Formula; Space group; System; Method; Remark; Compression modulus [GPa]; experiment
LaAl7N8; P4/mmm, #123; -; PET-OMat-S (machine-learned potential); -; 154; -
Cs3CdCl5; I4/mcm, #140; -; PBEsol; -; 13; -
Li3Ag; Fm-3m, #225; -; PBEsol; -; 28; -
NbTe4; P4/mcc, #124; -; PBE; -; 33; -
AlB2-type WB2; -; -; PBEsol; -; 341; WB2 (P63/mmc): bulk modulus = 349 GPa (powder, ultrasonic)
Be3ZnO3S; Pm, #6; -; AM05; doubtful; 136; -
TiCrAlC; P3m1, #156; P3m1 ordering, 33% unlike pairs; MACE-MPA-0 (machine-learned potential); -; 169; -
ordered RbIn0.5Ga0.5Se2; I-42m, #121; -; AM05; -; 20; -
ordered Zn0.5Hg0.5Se0.5Te0.5; P3m1, #156; -; PET-MAD-S 1.6 (machine-learned potential); -; 47; -
ordered Sn0.5Si0.5O2; P2, #3; -; SevenNet-l3i5+D3(BJ) (machine-learned potential); -; 24; -
NbP; I41md, #109; -; PBE; -; 189; bulk modulus = 207 GPa (synchrotron XRD in a diamond anvil cell)
Hf2ZrCrC4; C2/m, #12; -; PET-OMat-S (machine-learned potential); -; 221; -
YGe2TaO8; I-4m2; -; MACE-MPA-0 (machine-learned potential); -; 186; -
Ga3Al3P5As; P3m1; -; PBEsol; -; 83; -
In2AlP3; P3m1; -; r2SCAN; -; 74; -
ordered Ge0.875Si0.125; Pmn21, #31; -; PET-OMAD-S (machine-learned potential); -; 70; -
ordered CuCl0.5Br0.5; Amm2, #38; -; GFN1-xTB (tight binding); doubtful: it relaxed to a cell whose proportions differ from the given one's by over 8%; 67; -
Hg3SeTe2; Imm2, #44; in the Cd3SeTe2 lattice; PET-MAD-S 1.6 (machine-learned potential); -; 44; -
Ag2InAlSe4; Aem2; -; MACE-MPA-0 (machine-learned potential); -; 43; -
HgIn2S4; P-42m; -; PET-OMAD-S+D3(BJ) (machine-learned potential); -; 38; -
GeSc2Se2Te2; R3m, #160; -; PET-MAD-S 1.6 (machine-learned potential); -; 21; -
TiSnS4; P-3m1, #164; -; vdW-DF; -; 29; -
PbSi3C4; R3m; -; SevenNet-0 (machine-learned potential); -; 156; -
VS2; P-3m1, #164; -; PBE+D3(BJ); -; 56; -
Ru2PbSi; P21; -; MACE-MPA-0 (machine-learned potential); -; 145; -
Na3Bi; Fm-3m; -; PBE; -; 19; -
Sn3SSe2; P-3m1; -; PBE; -; 50; -
ordered Hf0.75Zr0.25Se2; P-42m, #111; -; SevenNet-0+D3(BJ) (machine-learned potential); -; 106; -
ordered Hf0.5Zr0.5W0.5Mo1.5; R3m, #160; -; PET-OMat-S (machine-learned potential); -; 194; -
ordered Mg0.5Zn0.5O; Pmn21, #31; -; MACE-MPA-0 (machine-learned potential); -; 126; -
rutile WO2; -; -; LDA; -; 336; -
ordered Ga0.5Al0.5P; P-4m2, #115; -; r²SCAN+D3(BJ); -; 93; -